Simulation summary

We ran sX-LDA on a (100) thin film of BaZrN$_2$ (thickness of about 10 Å, with substitution of the outermost Ba by Ca) and found that its computed direct band gap is 1.764 eV.
We ran SevenNet-0 (machine-learned potential) on an Au$_{Pd}$ (q = 0) center (site 2 of 2) in Sr$_8$Pd$_5$Au in I-4 (28-atom supercell, referenced to the pure elements) and found that its E$_f$ is -0.37 eV.
We ran DFT (PBEsol) on Mn substituting for Fe in Sc6FeTe2 in P-62m (25% Mn) and found that its DOS within ~0.4 eV of E$_F$ is 0.998 states/eV per atom.
When Hf3Cr2N5 in I4/mmm is calculated with HSE06 hybrid DFT, the largest atomic spin magnetic moment is 3.043 μ_B.
We ran PET-OMat-S (machine-learned potential) on CoNiCu in P4/nmm and found that its modulus of rigidity (Hill average) is 78.12 GPa, its E$_{VRH}$ is 203.6 GPa, its c$_{11}$ is 307.1 GPa, its c$_{12}$ is 71.46 GPa, its c$_{13}$ is 141.8 GPa and its c$_{33}$ is 230.1 GPa.
We ran HSE06 hybrid DFT on a (110) thin film of PdCu$_4$Zn$_5$ (≈8-Å-thick layer) (remark: doubtful) and found that its DOS within ~0.2 eV of E$_F$ is 0.346 states/eV per atom.
When a (101)-oriented Hf$_5$N$_4$ surface in I4/m (film 11.5 angstroms in thickness) is calculated with DFT-LDA, the DOS within ~0.2 eV of E$_F$ is 0.474 states/eV per atom.
We ran DFT (PBEsol) on BaAuSbTe$_3$ in P2$_1$/m (remark: without LO-TO splitting) and found that its ω$_{max}$(Γ) is 148 cm⁻¹.
When the (11-20) surface of CeAl2Ge2 in P-3m1 (8.5 Å film) is calculated with DFT (PBEsol) (remark: doubtful), the spin polarization P close to the Fermi level is 61.41 %.
We ran GAM on Nb substituting for Te in K2TeS3 in P21/c (1 in 4) (remark: doubtful) and found that its total magnetization of the cell is 1.001 μ_B.
We ran DFT (PBEsol) on a neutral La vacancy in SrLa2AlO in P4/mmm (30-atom cell) and found that its DOS within ~0.4 eV of E$_F$ is 0.621 states/eV per atom.
When a (001)-oriented LaScO$_3$ surface in P2$_1$/m (film 19.2 angstroms in thickness) is calculated with HISS+SOC, the conduction band minimum below the vacuum level is 1.28 eV.
We ran r2SCAN-L on a (010)-oriented Pt$_5$PdGe$_2$Si surface in Amm2 (film 22.8 angstroms in thickness) (remark: doubtful: it includes the strain energy of another functional's geometry) and found that its surface formation energy is 1.14 J/m2.
We ran r2SCAN meta-GGA on a (11-20)-oriented MgLu$_2$TiO$_6$ surface in R-3 (film 5.4 angstroms in thickness) and found that its surface formation energy is 1.21 J/m2.
We ran r2SCAN+D3(BJ) on a sheet of Ge3As2P in C2/m (1 layer) and found that its mean nearest-neighbour distance is 2.388 Å, its separation of the outermost nuclei along the surface normal is 4.815 Å, its a-axis length is 3.707 Å and its lattice parameter b is 21.59 Å.
When a V$_{Pb}$ (q = 0) center (site 1 of 3) in ordered PbS$_{0.75}$Te$_{0.25}$ in Amm2 (32-atom host supercell) is calculated with HSE06 hybrid DFT, the computed largest energy gap near the Fermi level is 1.026 eV and the computed electronic gap between occupied and empty levels is 0.000 eV.
We ran rVV10 on a Sc$_{Zr}$ center in Zr$_2$WTiTe$_8$ in P-1 (1/6 substitution) and found that its DOS within ~0.4 eV of E$_F$ is 0.564 states/eV per atom.
When a (110)-oriented CoPt$_2$Ni surface in Pmm2 (film 4.3 angstroms in thickness) is calculated with HSE06 hybrid DFT (remark: doubtful: it includes the strain energy of another functional's geometry), the surface formation energy is 1.56 J/m2.
We ran HSE06 hybrid DFT on a Ba$_{Mg}$ center in MgRh$_2$ in Fd-3m (1/8 substitution) (remark: doubtful) and found that its energy of substitution is 1.26 eV.
We ran PBEsol+DMFT on a V$_{Cr}$ (q = 0) center in CuCrO$_2$ in Cmcm (32-atom host supercell) and found that its maximum dynamically screened moment of a d shell in the paramagnetic state is 2.885 μ_B and its largest instantaneous d-shell magnetic moment is 3.040 μ_B.
When 4H-Ag in P63/mmc is calculated with GAM, the DOS within ~0.4 eV of E$_F$ is 0.271 states/eV per atom.
We ran r2SCAN meta-GGA on the (001) surface of Rb2TcBr2I4 in C2/m (12.6 Å film) (remark: doubtful: a label or description may not fit the structure that was computed) and found that its E$_{vac}$ − E$_F$ is 5.35 eV.
We ran HSE06 hybrid DFT on an In$_{Zr}$ center in Rb$_2$ZrCl$_4$Br$_2$ in I4/m (1/4 substitution) and found that its computed largest energy gap near the Fermi level is 4.078 eV and its largest atomic spin magnetic moment is 0.144 μ_B. When undoped Rb2ZrCl4Br2 (alloy, Fm-3m) is measured, the optical gap is 3.78 eV (optical band gap).
When an Au$_{Sn}$ (q = 0) center (site 3 of 3) in Ni$_2$Au$_3$CuSn$_6$ in P-3m1 (36-atom supercell, referenced to the pure elements) is calculated with SOGGA (remark: doubtful: it includes the strain energy of another functional's geometry), the E$_f$ is 1.14 eV.